Formula, Symmetry, System, Functional, Remark, Result, measured
SnSi11, P-4m2, "neutral Sn-on-Si antisite (site 1 of 6), 24-atom cell", PW91, -, computed HOMO-LUMO gap 0.000 eV, -
Ga₆NP₂As₃, Cm, -, GGA-PBEsol, "doubtful: the k-points may have missed a band edge, or a crossing of bands", computed HOMO-LUMO gap 0.079 eV, -
rhombohedral silver bismuth diselenide, -, "antimony incorporated on the selenium sublattice (Sb(Se)), with 25% antimony", GGA-PBEsol, -, computed HOMO-LUMO gap 0.000 eV, -
ZnCd3O4, P-43m, "Li substituting for Zn, 1 in 4", WC, -, computed HOMO-LUMO gap 0.000 eV, -
In₄AsN₃, P-43m, "neutral vacant arsenic site (Va(As)), 32-atom simulation cell", GGA-PBE, -, computed HOMO-LUMO gap 0.000 eV, -
zinc blende gallium(III) arsenide, F-43m, "neutral lithium at an interstitial site (Liᵢ), 32-atom simulation cell", GGA-PBEsol, -, computed HOMO-LUMO gap 0.000 eV, -
4H-germanium, -, "neutral vacancy (Va(Ge)) (site 1 of 2), 32-atom simulation cell", HSEsol, "doubtful: the moment doesn't fit the electron count, so bands are partly filled on this k-mesh", computed HOMO-LUMO gap 0.000 eV; total magnetic moment per cell 0.998 μ_B; maximum local spin moment 0.155 μ_B, -
Ge₃Sb₂Se₃Te₃, Cm, "neutral vacant tellurium site (Va(Te)) (next to 2 Ge and 3 Sb), 33-atom simulation cell", GGA-PBEsol, -, computed HOMO-LUMO gap 0.000 eV, -
YCuZnP2, P3m1, "neutral P vacancy (next to 1 Cu and 3 Zn), 30-atom cell", PBE0, -, computed HOMO-LUMO gap 0.000 eV; total magnetic moment per cell 1 μ_B; maximum local spin moment 0.088 μ_B, -
SnGeSeTe, Pmm2, "copper incorporated on the germanium sublattice (Cu(Ge)), with 12.5% copper and -0.75% equibiaxial strain parallel to (001) in the ordered crystal's frame", GGA-PBE, -, computed HOMO-LUMO gap 0.000 eV, -
In₃GaTe₂Se₂, P3m1, -, HSE06@PBE, -, computed HOMO-LUMO gap 0.000 eV, -
Zn3STe2, P3m1, "neutral Te vacancy (site 3 of 4), 36-atom cell", GGA-PBEsol, -, computed HOMO-LUMO gap 0.151 eV, -
W₃MoO₁₂, P4, "fluorine incorporated on the oxygen sublattice (F(O)) (site 4 of 6), with 4.17% fluorine", GGA-PBEsol, -, computed HOMO-LUMO gap 0.000 eV, -
GeSb₂Se₂Te₂, R3m, "neutral vacant tellurium site (Va(Te)) (6-fold site), 28-atom simulation cell", rVV10, -, computed HOMO-LUMO gap 0.022 eV, -
Hg₄ZnTe₅, Cm, -, rSCAN, -, computed HOMO-LUMO gap 0.000 eV, -
In₄P₃As, R3m, "neutral indium self-interstitial (Inᵢ), 32-atom simulation cell", r²SCAN, -, computed HOMO-LUMO gap 0.000 eV, -
Ga₃B₂As₅, Cm, "neutral boron self-interstitial (Bᵢ), 30-atom simulation cell", DFT-LDA, "doubtful: the moment doesn't fit the electron count, so bands are partly filled on this k-mesh", computed HOMO-LUMO gap 0.000 eV, -
Ge₅Si, P6₃mc, -, GGA-PBE, -, computed HOMO-LUMO gap 0.000 eV, -
Ga₂Al₂AsSb₃, R3m, -, PW91, -, computed HOMO-LUMO gap 0.000 eV, -
MoSSe, P-6m2, "phosphorus incorporated on the sulfur sublattice (P(S)), with 25% phosphorus", rVV10, -, computed HOMO-LUMO gap 0.000 eV, -
PtS-type platinum monoxide, -, "gold incorporated on the platinum sublattice (Au(Pt)), site fraction 1/16", SCAN, -, computed HOMO-LUMO gap 0.000 eV, -
Al₂TeSe, -, "bismuth incorporated on the selenium sublattice (Bi(Se)) in a sheet, site fraction 1/9", PBE0@PBE, -, computed HOMO-LUMO gap 1.403 eV; total magnetic moment per cell 1 μ_B; maximum local spin moment 0.173 μ_B, -
alpha-tin(II) sulfide, Pnma, "gallium incorporated on the tin sublattice (Ga(Sn)), with 25% gallium", rev-vdW-DF2, -, computed HOMO-LUMO gap 0.000 eV; computed widest gap in the density of states around EF 0.217 eV, "undoped SnS (orthorhombic (GeS-type, Pnma)): band gap = 1.16 eV (single crystal, 20 K, x-polarised optical absorption)"
Mo4S5Se3, P3m1, -, rSCAN, -, computed HOMO-LUMO gap 0.101 eV, -